B3LYP run on AlSb (space group F-43m) finished: volume per atom = 30.4 Å^3/atom [measured: volume 28.86 Å³/atom (diffraction)]
revPBE+D3 run on MnPS3 (space group #12) (remark: D3 may have made this false) finished: volume per atom = 18.7 Å^3/atom